With DFT (r2SCAN), we obtain for BaLaMnO4 (Aem2, #39) a magnetization M of 0.57 μB/atom. With HSE06@PBE, we obtain for MoSSe (P63mc, #186) (+0.8% strain applied along the [1-100] axis) a calculated energy gap of 1.11 eV. As measured, MoSSe (P3m1) has a band gap of 1.96 eV (film, 1 layer, 13 K, scanning tunnelling spectroscopy).